## Hf3Co2Pd2Si5 (Pmm2, no. 25)
MACE-MPA-0 (machine-learned potential) results
atomic volume: 16.6 Å³ per atom

## Pd2Au2In3Sn (Pmm2, no. 25)
AM05 results
remark: doubtful: it includes the strain energy of another functional's geometry
formation enthalpy: -0.32 eV atom⁻¹

## CaPd5 (F-43m, no. 216)
DFT-PBEsol results
atomic volume: 16.8 Å³ per atom
measured: CaPd5 (P6/mmm): volume = 16.15 Å³/atom (diffraction)

## MnFe8Co3Pt4 (P4mm, no. 99)
DFT-PBEsol results
density: 12.47 g/cm3
mean nearest-neighbour distance: 2.490 Å
cell length a: 2.702 Å
c-axis length: 26.62 Å
mean Pt-site bond distance (CN = 12): 2.670 Å

## Hf3Ge2 (P4/mbm), at 7.5 GPa
DFT-r2SCAN results
density of states within about 0.2 eV of the Fermi energy: 0.603 states/eV per atom

## InAl4P4As (R3m)
DFT-r2SCAN results
atomic volume: 21.9 Å³ per atom

## NbCr3C4 (Pm-3m, no. 221)
SCAN+rVV10 results
net spin moment: 0.81 Bohr magnetons per atom

## SrCaW2O8 (I-4, no. 82)
LC-ωPBE results
calculated band gap Eg: 11.58 eV

## NaLiZnTe2 (P3m1), -1.5% biaxial strain in the (0001) plane
DFT-r2SCAN results
calculated direct band gap: 1.510 eV

## Fe5Co2Ni5 (C2/m, no. 12), applied [010]–[001] shear of +3.38%
DFT-r2SCAN results
calculated band gap Eg: 0.00 eV

## KSmO2 (R-3m, no. 166), uniaxial [11-20] strain of +1.5%
CHGNet 0.3.0 (machine-learned potential) results
atomic volume: 17.7 Å³ per atom

## Zn3CdGa2N2O4 (P1, no. 1), uniaxial [100] strain of +1.5%
GLLB-SC results
mh* (harmonic average over directions): 0.631 mₑ

## C2I4O2Pt2 (C2/c, no. 15), 4 GPa
rev-vdW-DF2 results
atomic volume: 23.6 Å³ per atom

## Nb3Se4 (P63/m, no. 176)
PET-OMat-S (machine-learned potential) results
C44: 53.97 GPa
VRH Poisson's ratio: 0.257
polycrystalline longitudinal sound velocity: 4.545 km s⁻¹
S-wave velocity of the polycrystalline material: 2.598 km s⁻¹
elastic Debye temperature θD: 305.1 K

## SrSbAsO6 (P312, no. 149), applied [1-100]–[0001] shear of +3%
DFT-PBEsol results
optical transition energy (median): 9.427 eV
E_strain: 1.667 meV atom⁻¹
shear stress component: 1.309 GPa

## Sc6WO12 (R-3, no. 148)
DFT-PBEsol results
remark: doubtful
me*: 4.04 mₑ